{"compound": "HfZrS3Te", "space_group": "Cm", "system": "+1.5% biaxial strain in the (100) plane", "method": "vdW-DF2", "volume [Å³ per atom]": 28.4}
{"compound": "Rh5Zn", "space_group": "P4/mmm", "system": "+2.4% biaxial strain in the (001) plane", "method": "PBEsol", "volume [Å³ per atom]": 13.7}
{"compound": "YLaAl2Si2", "space_group": "P-3m1", "method": "PET-OMAD-S (machine-learned potential)", "volume [Å³ per atom]": 21.0}
{"compound": "In₄PNSb₂", "space_group": "Amm2", "method": "PBEsol", "volume [Å³ per atom]": 26.6}
{"compound": "rock-salt NaBr", "space_group": "Fm-3m", "method": "SOGGA", "volume [Å³ per atom]": 25.7, "observed": "volume = 26.64 Å³/atom (diffraction)"}
{"compound": "ZnNiRuTi", "space_group": "Pmmm", "method": "r²SCAN", "volume [Å³ per atom]": 13.0}
{"compound": "GaFrTe₂", "space_group": "P6₃/mmc", "method": "PBEsol", "volume [Å³ per atom]": 33.8}
{"compound": "NbLaO₄", "space_group": "C2/m", "method": "r²SCAN", "volume [Å³ per atom]": 16.8, "observed": "NbLaO4 (C2/c): volume = 13.85 Å³/atom (diffraction)"}
{"compound": "CuNiLaSi₂", "space_group": "I-4m2", "method": "LDA", "volume [Å³ per atom]": 15.9}
{"compound": "Ga₂CdBa₂O₆", "space_group": "C2/m", "method": "BEEF-vdW", "volume [Å³ per atom]": 17.1}
{"compound": "ZrS₃", "space_group": "P2₁/m", "method": "rev-vdW-DF2", "volume [Å³ per atom]": 20.8}
{"compound": "Al₄GaN₂Sb₃", "space_group": "I-4m2", "method": "r2SCAN+SOC", "volume [Å³ per atom]": 19.5}